hybrid DFT (HSE06) gives Zr3Mo3Ge2Si (P-62m) a formation energy of -0.7 eV per atom. DFT (PBEsol) predicts that Ti2CuAl (Pmmm) (under 4 GPa) has a volume of 14 Å³ per atom. DFT (r2SCAN) predicts that Be2Zn5S7 (R3m) has a bulk modulus of 82 GPa. DFT (PBEsol) predicts that MnNi (Cmmm) (remark: doubtful) has a density of states within about 0.2 eV of the Fermi level of 0.755 states/eV per atom, a spin polarisation near the Fermi level of 17.15 %, a shear modulus (Hill average) of 99.27 GPa, a Young's modulus (Hill average) of 249.1 GPa, a largest spin moment on one atom of 2.920 μB and a Poisson's ratio (Hill average) of 0.254. r2SCAN+D3(BJ) gives CsMg3CdAs3 (Pmm2) a formation energy of -0.7 eV per atom. MACE-MPA-0 (machine-learned potential) predicts that G-phase MnAl12 (biaxially strained by +0.75% in the (001) plane) has an energy relative to the unstrained cell of 0.703 meV/atom and a mean in-plane stress, positive in tension of 0.949 GPa. DFT (LDA) predicts that CoPd5 (Cmmm) has a volume of 14 Å³ per atom. r2SCAN+D3(BJ) predicts that FeV2S6 (C2/m) has a volume of 17 Å³ per atom. PBEsol+DMFT predicts that MoRu5 (Cmmm) has a largest lasting moment of a d shell in the paramagnet of 0.163 μB, a largest instantaneous moment of a d shell of 1.771 μB and a mass enhancement of the quasiparticles of 1.205. AM05 predicts that Cs3RbOBr2 (Immm) has a formation energy of -1.7 eV per atom. PBEsol+SOC predicts that L12 Fe3Ge (ε_[001] = -1%, uniaxial) has a density of states within about 0.2 eV of the Fermi level of 0.774 states/eV per atom, a largest spin moment on one atom of 2.143 μB and a largest orbital moment on one atom, in size of 0.057 μB. When unstrained Fe3Ge (Pm-3m) is measured, the ordered moment is 2.2 μB (for Fe, by magnetisation measurements). DFT (PBEsol) predicts that K3NaCl8F4 (I4/mmm) has a volume of 23 Å³ per atom. DFT (LDA) gives BiHBrI (P3m1) (remark: doubtful: it includes the strain energy of another functional's geometry) a formation energy of -0.5 eV per atom. HSE06+D3 predicts that RuO4 (C2/c) (under 1.5 GPa) has a volume of 15 Å³ per atom. hybrid DFT (HSE06) predicts that MgLiP (P4/nmm) has a lowest optical phonon at the zone centre (negative if imaginary) of 165.7 cm⁻¹. DFT (r2SCAN) gives SrVNiAs2 (I-4m2) a volume of 20 Å³ per atom. DFT (r2SCAN) gives DyPdAl2 (Cmcm) (remark: doubtful: it includes the strain energy of another functional's geometry) a formation energy of -0.8 eV per atom. DFT (PBEsol) predicts that NbMoF6 (R-3) (at the lattice parameters of VMoF6) (remark: doubtful) has a mean distance to the nearest neighbour of 2.039 Å and a mean distance from the Nb site to its 6 nearest neighbours of 2.038 Å. DFT (r2SCAN) predicts that A15 Ta3Sn (+2% equibiaxial strain in (110), other strain components zero) has a mean distance to the nearest neighbour of 2.755 Å, a shortest distance from Sn to its first shell of neighbours of 2.993 Å and a longest distance from Sn to its first shell of neighbours of 3.012 Å. MACE-MPA-0 (machine-learned potential) gives In3S4 (C2/m) a formation energy of -0.5 eV per atom. DFT (r2SCAN) gives SbFeO3 (Pnma) (remark: not the ground state) a density of states within about 0.4 eV of the Fermi level of 0.310 states/eV per atom, a spin polarisation near the Fermi level of -50.87 % and a largest spin moment on one atom of 4.084 μB. DFT (r2SCAN) gives Y3Ru2Zn4 (C2/m) (+1% biaxial strain in the (001) plane) a volume of 20 Å³ per atom. SOGGA predicts that MnFe5Ni2 (I4/mmm) has a net magnetic moment of 2.1 μB per atom. DFT (LDA) gives SnGe3Se3Te (Pm) (shear strain of +1.12% between the [010] and [100] directions) (remark: doubtful: the gap is so narrow that the bands may be inverted) a mean electron effective mass of 0.18 electron masses. MVS gives ZnIn2GeO6 (R3) (ε_[0001] = -1.6%, uniaxial) a calculated smallest direct gap of 2.813 eV. MACE-MPA-0 (machine-learned potential) gives BeHgZnS3 (Imm2) a formation energy of -0.6 eV per atom. PET-OMat-S (machine-learned potential) predicts that Ti2Mo5Co (Pmmm) (ε_[100] = +1%, uniaxial) has a volume of 15 Å³ per atom. PET-OMAD-S (machine-learned potential) gives Mo2In2C (P6_3/mmc) a formation energy of -0.1 eV per atom. rev-vdW-DF2 gives Bi3SbTe6 (R-3m) a volume of 34 Å³ per atom. PET-MAD-S 1.6 (machine-learned potential) gives Hf3CdC2 (P6_3/mmc) a volume of 16 Å³ per atom. DFT (r2SCAN) predicts that VCrB2 (Cm) has a density of 6.019 g/cm³, a mean distance to the nearest neighbour of 1.976 Å, a lattice constant a of 5.945 Å, a lattice constant b of 11.71 Å, a lattice constant c of 4.219 Å and a β of the conventional cell of 110.6 °. DFT (r2SCAN) predicts that chalcopyrite AgGaSe2 has a mean electron effective mass of 0.10 electron masses.